First-principles data

Compound; Space group; experiment; Method; Remark; Result
HfSn2S6; P-3m1; -; hybrid DFT (HSE06); -; calculated direct band gap 2.52 eV
KAuSe; Cmcm; -; hybrid DFT (HSE06); -; "calculated direct band gap 2.98 eV; theoretical density 5.52 g/cc"
CaGaAlAs2; P6_3mc; -; r2SCAN+rVV10; -; calculated direct band gap 1.01 eV
GaAlO3; R-3; GaAlO3 (alloy, R-3c): band gap 6.45 eV (film, XPS energy-loss onset); hybrid DFT (HSE06); -; calculated direct band gap 6.18 eV
γ-Sr2GeSe4; -; band gap 2.0 eV (optical); r2SCAN+rVV10; -; calculated direct band gap 2.12 eV
Ag2HgGeF8; P2; -; r2SCAN+D4; -; calculated direct band gap 0.87 eV
Pb2SeBr2; Pnma; -; hybrid DFT (HSE06); -; calculated direct band gap 2.36 eV
zinc-blende InSb; -; band gap 0.24 eV (zinc blende); hybrid DFT (HSE06); -; calculated direct band gap 0.37 eV
YInTe2; R-3m; -; hybrid DFT (HSE06); -; calculated direct band gap 1.29 eV
InOBr; Pmmn; -; hybrid DFT (HSE06); -; calculated direct band gap 3.51 eV
Nd2CoAlO6; R-3; -; r2SCAN+U; 4f levels left out; calculated direct band gap 2.80 eV
CuAsCl; P-3m1; -; hybrid DFT (HSE06); -; calculated direct band gap 0.93 eV